Computed values

crystal & symmetry & case & method & remark & result & lab value \\
\hline
Sc$_{4}$PdIn$_{3}$ & - & (110) film, roughly 9 angstroms thick, using the ordered phase's crystallographic axes, outermost indium atoms replaced by gallium & PBEsol & - & average nearest-neighbor distance 2.867 Å; z$_{max}$ − z$_{min}$ of the atomic positions 6.997 Å; minimum distance d$_{min}$ from a substitution site to any atom in the rest of the slab 2.914 Å & - \\
Ag3PSe4 & Pmn21 & (100) surface, 15.7 Å film & MACE-MPA-0 (machine-learned potential) & - & E$_{surf}$ 0.22 J/m² & - \\
Y$_{2}$Pd$_{6}$P$_{3}$ & P31m, trigonal & - & r2SCAN & - & unit-cell edge length a 7.240 Å; lattice parameter c 4.131 Å & - \\
LiN$_{3}$ & R-3m, rhombohedral & (11-20) surface, 4.9 Å thin film & r2SCAN & - & CBM depth below vacuum 2.02 eV & - \\
In$_{6}$Al$_{2}$P$_{5}$As$_{3}$ & P1, triclinic & Sn atom occupying a P lattice site (site 3 of 5), 1 out of 10 & BEEF-vdW & doubtful: it includes the strain energy of another functional's geometry & substitution energy E$_{sub}$ 1.59 eV & - \\
MgRhZn & I4mm & - & HISS & - & electronic density of states near the Fermi level (within about 0.4 eV) 0.207 states/eV per atom & - \\
Ti2GaN & P63/mmc & (10-10) surface, 10.3 Å film & r2SCAN & - & electronic density of states near the Fermi level (within about 0.2 eV) 0.703 states/eV per atom & - \\
HfSHBr & R3m & sheet, 2 layers & rev-vdW-DF2 & - & hole effective mass (harmonic mean over directions) 0.597 m_0 & - \\
MgAu$_{8}$Al$_{2}$ & C2/m, monoclinic & - & PET-OMAD-S (machine-learned potential) & - & isotropic shear modulus μ (Hill approximation) 25.53 GPa; VRH Young's modulus 72.00 GPa; ν (Hill average) 0.410; longitudinal sound speed in the polycrystalline material 3.325 km/s; aggregate shear-wave velocity V$_{S}$ 1.299 km/s; Debye temperature from elastic constants 172.2 K & - \\
AgVF6 & C2/m & (100) surface, 11.8 Å film & PBEsol & - & valence band maximum below the vacuum level 7.44 eV & - \\
AgSe$_{2}$O$_{5}$ & P-1, triclinic & neutral interstitial Cu atom, 32-atom cell, chemical potentials of the pure elements & TM & doubtful: it includes the strain energy of another functional's geometry & E$_{form}$ -0.22 eV & - \\
FeCoNi$_{6}$ & Cmcm, orthorhombic & - & r2SCAN & - & magnetization M 1.17 μ_B/atom & - \\
Nb$_{6}$WIr & Amm2, orthorhombic & Sn atom occupying a Nb lattice site (site 1 of 4), 1 out of 24 & PBEsol & - & substitution energy E$_{sub}$ 0.50 eV & - \\
PtVMoSe6 & - & sheet & optB86b-vdW & - & electronic density of states near the Fermi level (within about 0.4 eV) 0.447 states/eV per atom & - \\
MoRu$_{2}$Al & P4/mmm, tetragonal & (1 1 0) surface, 6.3 Å thin film & r2SCAN & - & computed band gap 0.00 eV & - \\
YSeF & P6$_{3}$/mmc, hexagonal & (10-10) surface, 3.5 Å thin film & HSE06 & - & computed band gap 3.03 eV & - \\
La$_{4}$Si$_{2}$Sb & I-42d, tetragonal & Ge atom occupying a Si lattice site, 1 out of 8 & TM & doubtful: it includes the strain energy of another functional's geometry & substitution energy E$_{sub}$ -0.40 eV & - \\
YRuZn2 & I4/mmm & neutral Ru vacancy, 32-atom cell, from the pure elements & WC & doubtful: it includes the strain energy of another functional's geometry & E$_{form}$ 1.49 eV & - \\
ZnInSn & F-43m, cubic & Ga atom occupying a Zn lattice site, 1 out of 8 & vdW-DF3-opt2 & doubtful: it includes the strain energy of another functional's geometry & substitution energy E$_{sub}$ 0.08 eV & - \\
CoAl$_{5}$ & P-3m1, trigonal & - & LDA+SOC & - & magnetization M 0.08 μ_B/atom & - \\
CdHg2Se2Te & Cmc21 & (110) surface, 6.6 Å film & r2SCAN+D3(BJ)-ATM & doubtful: it includes the strain energy of another functional's geometry & E$_{surf}$ 0.29 J/m² & - \\
KSmS2 & R-3m & (11-20) surface, 4.1 Å film & r2SCAN & - & magnetization M 1.25 μ_B/atom & - \\
Ca$_{2}$Sc$_{3}$Se$_{6}$ & C2/m, monoclinic & - & PET-MAD-S 1.6 (machine-learned potential) & - & E$_{form}$ -2.09 eV/atom & - \\
LaPdAuSn2 & P4/nmm & (100) surface, 6.9 Å film & r2SCAN & - & electronic density of states near the Fermi level (within about 0.2 eV) 0.725 states/eV per atom & - \\
Cd$_{2}$HgS$_{2}$Se & Imm2, orthorhombic & (0 1 0) surface, 6.3 Å thin film & HSEsol & doubtful: it includes the strain energy of another functional's geometry & E$_{surf}$ 0.38 J/m² & - \\
Mo$_{3}$RuCo$_{2}$Si$_{3}$ & P3m1, trigonal & (11-20) surface, 3.9 Å thin film & HSE06 & - & computed band gap 0.00 eV & - \\
Ag$_{3}$LaGa$_{2}$O$_{6}$ & C2/m, monoclinic & - & r2SCAN & doubtful: the cell and its end members may not have kept one structure & ΔH$_{mix}$ relative to AgGaO$_{2}$ (R-3m) and AgLaO$_{2}$ (R-3m) 91.47 meV/atom & - \\
AgAlTeSe & I2$_{1}$2$_{1}$2$_{1}$, orthorhombic & - & r2SCAN & - & hole effective mass (harmonic mean over directions) 0.369 m_0; isotropic shear modulus μ (Hill approximation) 17.16 GPa; VRH Young's modulus 46.39 GPa; ΔH$_{mix}$ relative to AgAlSe$_{2}$ (P-4m2) and AgAlTe$_{2}$ (P-4m2) 8.105 meV/atom; ν (Hill average) 0.351; longitudinal sound speed in the polycrystalline material 3.808 km/s & - \\
Mn12Ge5 & R32 & neutral Mn vacancy (9-fold site), 34-atom cell, Mn-rich & r2SCAN+rVV10 & doubtful: it includes the strain energy of another functional's geometry & E$_{form}$ 0.51 eV & - \\
Sr$_{3}$InAlSi$_{2}$ & Imm2, orthorhombic & (0 1 0) surface, 9.5 Å thin film & r2SCAN & - & average nearest-neighbor distance 2.850 Å; geometric slab thickness excluding atomic radii 7.692 Å; min. internuclear distance 2.479 Å & - \\
TiCoNi$_{2}$Al$_{2}$ & Cmmm, orthorhombic & - & PBEsol & - & compression modulus 180 GPa & - \\
KCo$_{2}$Se$_{2}$ & I4/mmm, tetragonal & - & PBEsol+SOC & - & electronic density of states near the Fermi level (within about 0.4 eV) 0.853 states/eV per atom; largest atomic spin magnetic moment 0.761 μ_B; largest absolute orbital contribution to an atom's magnetic moment 0.018 μ_B & ordered moment = 0.72 μB (single crystal, for Co, SQUID-VSM magnetisation) \\